First-principles data

crystal & symmetry & method & result & expt. \\
\hline
Ba1 Ga9 Ir2 & No. 191 & DFT (r2SCAN) & plasma energy ħω_p 3.17 eV; Fermi velocity v$_F$ (rms) 7.13 ×10⁵ m/s; electrical resistivity times electron MFP 35.6 ×10⁻¹⁶ Ω m²; minimum plasma frequency 2.99 eV; maximum plasma frequency 3.52 eV; ρλ along the most favorable axis 30.3 ×10⁻¹⁶ Ω m² & - \\
Au1 Ga1 Ni2 & No. 123 & DFT (r2SCAN) & bulk modulus K 185 GPa & - \\
Cl9 K1 Mn2 Tl3 & No. 164 & r²SCAN+U+rVV10 & average Bader charge of K 0.86 e; average Bader charge of Tl 0.79 e; average Bader charge of Mn 1.53 e; average Bader charge of Cl -0.70 e & - \\
Rb2CdAsH & P21/m & r²SCAN + spin-orbit coupling & SOC-induced valence-band spin splitting 0.00 meV; valence-band spin-splitting coefficient α 0.00 eV Å; spin-orbit-induced spin splitting in the conduction band 0.00 meV; spin-splitting coefficient α$_{CB}$ 0.00 eV Å & - \\
Ca2 Mn1 Rh2 & No. 15 & DFT (r2SCAN) & magnetization M 0.00 μ_B/atom & - \\
Au5 Ca4 Cu2 & No. 10 & DFT (r2SCAN) & occupation n_3d per Cu atom 9.9; occupied Cu 3d band center relative to the Fermi level -2.91 eV; occupation n_5d per Au atom 9.8; occupied Au 5d band center relative to the Fermi level -4.80 eV & - \\
Ag3 Cu1 S2 & No. 166 & r²SCAN+rVV10 & calculated direct band gap 1.68 eV & Ag3 Cu1 S2 (room-temperature tetragonal, I41/amd): band gap 1.05 eV (powder, 300 K, diffuse reflectance) \\
Na4 O5 Pa1 & No. 87 & DFT (r2SCAN) & CIE 1976 lightness 44; a* coordinate in CIELAB color space -1; CIELAB yellow-blue coordinate b* 3; metric chroma C*$_{ab}$ 3 & - \\